First-principles data

Task: estimate the r2SCAN result for a substitutionally disordered alloy of V2.5Ta2.5Ge3 [I4/mcm].
Answer: volume 15.2 Å³/atom

Q: What does r2SCAN give for a random alloy of Zn0.633Mg0.367O [P63mc]?
A: The volume is 11.8 Å³/atom.

Q: What does r2SCAN+rVV10 give for Ba2 Pt1 Si1 [R3m]?
A: The volume is 36.3 Å³/atom.

Task: estimate the r2SCAN+rVV10 result for Pb1 Se2 [I4/mcm].
Answer: volume 26.8 Å³/atom

Task: estimate the r2SCAN result for a random alloy of Cu0.125Ag0.875AlSe2 [I-42d].
Answer: volume 24.2 Å³/atom

Task: estimate the r2SCAN result for Ba2NiO4 [I4/mmm].
Answer: volume 14.6 Å³/atom

Task: estimate the r2SCAN+rVV10 result for a substitutionally disordered alloy of Zr0.1Hf0.9S3 [P2_1/m].
Answer: volume 20.5 Å³/atom

Q: What does r2SCAN give for a random alloy of Cu2ZnSi0.125Sn0.875S4 [Pmn21]?
A: The volume is 19.6 Å³/atom.

Q: What does r2SCAN+rVV10 give for a substitutionally disordered alloy of AgInS0.75Se1.25 [I-42d]?
A: The volume is 26.2 Å³/atom.

Q: What does r2SCAN+rVV10 give for HgPSe2S [P-1]?
A: The volume is 25.6 Å³/atom.

Q: What does r2SCAN+rVV10 give for 2H-VS2?
A: The volume is 19.5 Å³/atom.

Q: What does r2SCAN give for a substitutionally disordered alloy of Co0.267Al0.733P [F-43m] (remark: Its Co was calculated without spin, though such an ion may have a moment. In our three tests the state with spin was the lower, so these values may be a wrong state's)?
A: The volume is 19.0 Å³/atom.

Q: What does r2SCAN give for cubic La2O3?
A: The volume is 18.4 Å³/atom.
When La2O3 (Ia-3) is measured, the volume is 18.62 Å³/atom (diffraction).

Q: What does r2SCAN+U+rVV10 give for Br3 Cu1 Mn1 [P2_1/m]?
A: The volume is 24.6 Å³/atom.

Task: estimate the r2SCAN+rVV10 result for a random alloy of MgTe0.378Se0.622 [F-43m].
Answer: volume 28.6 Å³/atom

Task: estimate the r2SCAN result for a substitutionally disordered alloy of Ta5Ge2.25Ga0.75 [I4/mcm].
Answer: volume 16.5 Å³/atom

Q: What does r2SCAN+rVV10 give for a substitutionally disordered alloy of Ba0.509Pb0.491S [Fm-3m]?
A: The volume is 29.6 Å³/atom.

Task: estimate the r2SCAN result for Ba1 F10 Zr2 [C2/c].
Answer: volume 15.4 Å³/atom
Measurements on Ba1 F10 Zr2 (C2/c) find a volume of 14.96 Å³/atom (diffraction).

Q: What does r2SCAN+rVV10 give for TaWSeS3 [Pm]?
A: The volume is 19.4 Å³/atom.

Q: What does r2SCAN give for Au3 Si1 Sr2 [Pmm2]?
A: The volume is 24.8 Å³/atom.

Q: What does r2SCAN+rVV10 give for C1 Sc1 Y1 [P2_1/m]?
A: The volume is 20.4 Å³/atom.

Q: What does r2SCAN+rVV10 give for Ag1 As3 K2 Se6 [P2_1/c]?
A: The volume is 27.8 Å³/atom.
As measured, it has a volume of 27.89 Å³/atom (diffraction).

Q: What does r2SCAN give for arsenopyrite FeAsS?
A: The volume is 14.2 Å³/atom.
Measurements on it find a volume of 14.62 Å³/atom (diffraction).

Q: What does r2SCAN give for Ag2 Ga2 S3 Se1 [C2]?
A: The volume is 22.3 Å³/atom.

Task: estimate the r2SCAN+rVV10 result for Hf1 O6 Se2 [R3].
Answer: volume 15.2 Å³/atom

Q: What does r2SCAN+U give for La2NiO4 [Cmce]?
A: The volume is 13.7 Å³/atom.
When La2NiO4 (Cmce) is measured, the volume is 13.44 Å³/atom (diffraction).

Task: estimate the r2SCAN result for a substitutionally disordered alloy of Zn0.75Be0.25SiN2 [Pna2_1].
Answer: volume 9.8 Å³/atom

Q: What does r2SCAN+rVV10 give for a random alloy of Cd0.75Zn0.25SnAs2 [I-42d]?
A: The volume is 27.2 Å³/atom.

Q: What does r2SCAN+rVV10 give for GaH2P3O10·2H2O [P2/c]?
A: The volume is 10.1 Å³/atom.

Task: estimate the r2SCAN+rVV10 result for At4 Cs2 Zn1 [P2_1/m].
Answer: volume 48.2 Å³/atom

Task: estimate the r2SCAN result for Co12 P7 [P-6].
Answer: volume 10.6 Å³/atom

Q: What does r2SCAN+rVV10 give for C2 Cd1 Li2 O6 [R-3]?
A: The volume is 10.1 Å³/atom.